Calculations on ordered W0.5Mo0.5N in P63/mmc with DFT (LDA) yield a cell parameter a of 2.815 Å, a c lattice constant of 11.35 Å, a volumetric mass density of 13.13 g/cm3, an average nearest-neighbor distance of 2.145 Å and a shortest nearest-neighbor distance of 2.133 Å.
With DFT-r2SCAN, we obtain for the (11-20) surface plane of titanium niobium aluminum carbide (TiNbAlC) in P-6m2 (6.1 Å film) a specific surface energy of 2.66 J/m².
With DFT-r2SCAN, we obtain for a neutral lutetium monovacancy in Heusler LuAu2In (32-atom cell) an electronic density of states near the Fermi level (within about 0.4 eV) of 0.380 states/eV per atom.
Calculations on ordered Ga0.5Al0.5Sb in R3m with DFT (LDA) yield a calculated largest eigenvalue gap in the neighborhood of the Fermi level of 0.314 eV and a calculated energy separation between the highest filled and lowest empty states of 0.314 eV.
Calculations on pyrite-type PdS2 in Pa-3 with DFT-r2SCAN yield a volume per atom of 17.3 A^3/atom. Experimentally, PdS2 (Pbca) has a volume of 18.99 Å³/atom (diffraction).
Calculations on the (001) surface plane of rock-salt scandium mononitride (4.5 Å film) with WC yield a CBM depth below vacuum of 2.94 eV.
Calculations on cadmium incorporated on the copper sublattice (site 1 of 2) in famatinite Cu3SbS4 in I-42m (1 in 12) with DFT-r2SCAN yield a cell parameter a of 5.432 Å, a c lattice constant of 10.83 Å, an average bond length at the dopant site (4 nearest neighbors) of 2.524 Å and a change in cell volume per atom of 3.145 %.
Calculations on the (11-20) surface plane of ordered CdS0.5Se0.5 in P3m1 (8.6 Å film) with PBE+D3(BJ) (remark: doubtful: it includes the strain energy of another functional's geometry) yield a specific surface energy of 0.43 J/m².
Calculations on a neutral carbon monovacancy (site 3 of 3) in Al8C3Si3 in P1 (28-atom cell) with DFT-PBEsol yield an electronic density of states near the Fermi level (within about 0.4 eV) of 0.267 states/eV per atom.
Calculations on rock-salt CaTe in Fm-3m with HSE06@PBE yield a calculated largest eigenvalue gap in the neighborhood of the Fermi level of 2.331 eV and a calculated energy separation between the highest filled and lowest empty states of 2.331 eV. When it is measured, the optical gap is 4.1 eV.
With DFT-PBEsol, we obtain for a neutral bismuth monovacancy in intermetallic NaBi3 in P63/mmc (24-atom cell, Bi-rich) an E_f of 0.44 eV.
With DFT-PBEsol, we obtain for the (100) surface plane of intermetallic Ni3Fe in I4/mmm (7.0 Å film) an electronic density of states near the Fermi level (within about 0.2 eV) of 1.103 states/eV per atom, a spin polarization P close to the Fermi level of -68.73 % and a largest local spin magnetic moment μ_spin of 2.973 μ_B.
Calculations on monoclinic lithium metaborate with DFT-r2SCAN yield a shortest nearest-neighbor distance of 1.326 Å.
With SevenNet-0 (machine-learned potential), we obtain for GeTe in P63/mmc a volume per atom of 27.3 A^3/atom. In experiments on GeTe (Fm-3m), the volume is 26.81 Å³/atom (diffraction).
Calculations on intermetallic CoPtCu5 in Cm with DFT-PBEsol yield a ΔEf of 0.03 eV per atom.
Calculations on the (010) surface of MgAl2 in Cmmm (12.6 Å film) with DFT-PBE yield a work function φ of 3.86 eV.
Calculations on the (001) surface plane of NaCl-type strontia (13.0 Å film) with HSE06@PBE yield an ionization energy of 4.85 eV.
With DFT-PBEsol, we obtain for Mn substituting for Ir in IrGa3 in P42/mnm (25% Mn) an electronic density of states near the Fermi level (within about 0.4 eV) of 0.311 states/eV per atom.
Calculations on a neutral Sb vacancy (site 1 of 3) in BiSb3Se3Te3 in Cm (30-atom cell, from the pure elements) with PET-MAD-S 1.6+D3(BJ) (machine-learned potential) yield an E_f of 1.74 eV.
Calculations on the (100) surface plane of tetragonal yttrium dicarbide (5.4 Å film) with DFT (LDA) yield an electronic density of states near the Fermi level (within about 0.2 eV) of 0.360 states/eV per atom.
With DFT-PBE, we obtain for PtPd3Si3Ge in Cc an electronic density of states near the Fermi level (within about 0.4 eV) of 0.273 states/eV per atom.
With DFT-PBE, we obtain for a neutral aluminum monovacancy in magnesium indium aluminum oxide (MgInAlO4) in R3m (28-atom cell) an average outward breathing displacement of the defect's nearest neighbours of 0.206 Å and a displacement d_max of the most displaced host atom of 0.382 Å.
With DFT-r2SCAN, we obtain for barium phosphide (Ba3P4) in Cc a cell parameter a of 6.216 Å, a cell length b of 18.32 Å and a c lattice constant of 8.091 Å.
With revPBE, we obtain for the (100) surface plane of intermetallic V2Al5 in P4/mbm (9.0 Å film) an electronic density of states near the Fermi level (within about 0.2 eV) of 0.920 states/eV per atom.